Computed values

With PBEsol+SOC, we obtain for LaCuGe in P-6m2 (on the lattice of UCuGe) a DOS near E_F (about ±0.2 eV) of 0.616 states/eV per atom. With PBEsol, we obtain for Au3VSSe3 in R3m an atomic volume of 25.6 Å³/atom. With MS0, we obtain for Fe3Ni in Cmmm a DOS near E_F (about ±0.2 eV) of 0.720 states/eV per atom, a mean Fermi speed of 4.095 10⁵ m/s, a near-E_F spin polarization of -37.88 %, a maximum spin magnetic moment on a single atom of 2.675 μB and an energy relative to the R-3m phase of 17.30 meV/atom. Calculations on CaGeP2O8 in C2/c with PBEsol yield an E_f of -2.43 eV per atom. Calculations on 1T'-tantalum(IV) telluride ((100) in-plane biaxial strain of -1.5%) with r2SCAN+D3(BJ) yield an atomic volume of 26.1 Å³/atom. When unstrained TaTe2 (C2/m) is measured, the volume is 26.32 Å³/atom (diffraction). With r2SCAN, we obtain for Hf3C2 in P4/mbm (remark: doubtful) a DOS near E_F (about ±0.2 eV) of 0.582 states/eV per atom. With r2SCAN+D3(BJ), we obtain for ZrSe2O6 in P-3m1 ((0001)-plane biaxial strain: +3%, cell clamped out of plane) (remark: doubtful) a m_e* of 0.85 m_0. Calculations on PdPt2Ni4 in C2/m with HSE06 (remark: doubtful: it includes the strain energy of another functional's geometry) yield an E_f of -0.20 eV per atom. Calculations on Ag5Sn2 in P-1 ((010) in-plane biaxial strain of +0.8%) with r2SCAN yield an atomic volume of 19.5 Å³/atom. Calculations on TaCo5Zn4 in P4/mmm (on the lattice of TaPd5Zn4) with HSE06 yield a calculated band gap E_g of 0.00 eV. Calculations on Ti2Cu3 in I4/mmm ((001) in-plane biaxial strain of +0.5%) with PBEsol yield a DOS near E_F (about ±0.2 eV) of 0.955 states/eV per atom, a near-E_F spin polarization of -1.24 %, a maximum spin magnetic moment on a single atom of 0.236 μB, a strain energy E_s of 0.334 meV/atom and a mean biaxial stress (tension positive) of 0.700 GPa. Calculations on Ga3Se2S in P3m1 (at 8 GPa) with HSE06+D3 yield a relative volume change of -15.99 %. Calculations on Ru11Si5 in Pm-3m with MACE-MPA-0 (machine-learned potential) yield an E_f of -0.16 eV per atom. With PET-MAD-S 1.6 (machine-learned potential), we obtain for Sn2Se in P6_3/mmc a bulk modulus of 46 GPa. Calculations on Ta2MnPd9 in P4/mmm with HSE06 yield a total magnetic moment per atom of 0.43 Bohr magnetons per atom. With r2SCAN, we obtain for GaPbIO6 in P312 a calculated minimum direct energy gap of 2.671 eV.